First-principles data

crystal	symmetry	case	method	remark	result	lab value
Mo1 N3 Ti2 Zr6	C2/m	-2% uniaxial strain along [010]	r2SCAN	without LO-TO splitting	highest zone-center phonon frequency 673 cm⁻¹	-
Al1 As3 In3 P1	R3m	+1.5% uniaxial strain along [1-100]	MACE-MPA-0 (machine-learned potential)	-	lowest optical phonon at the zone centre (negative if imaginary) 37.19 cm⁻¹	-
Cl2 H1 Rb3	P-3m1	-	PET-MAD-S 1.6+D3(BJ) (machine-learned potential)	-	volume 32 Å³ per atom	-
Ag1 Cs1 F5 K1	Pmmm	-	PET-MAD-S 1.6 (machine-learned potential)	-	formation energy -2.2 eV per atom	-
Be2 Cd1 S1 Te2	C222	-	PET-OMAD-S (machine-learned potential)	-	bulk modulus 63 GPa	-
C1 Mg1 O3	P321	+2% uniaxial strain along [0001]	PBEsol	without LO-TO splitting	highest zone-center phonon frequency 1451 cm⁻¹	unstrained C1 Mg1 O3 (R-3c): highest zone-centre phonon 1446 cm⁻¹ (single crystal, Raman)
Hf1 O2	Pbcn	-	revM06	-	calculated smallest direct gap 8.512 eV	Hf1 O2 (phase not stated): smallest direct gap 5.9 eV
Ba2 O4 Sn1	Pbam	-	r2SCAN-L	-	hole mass (harmonic mean over directions) 1.860 m_e	-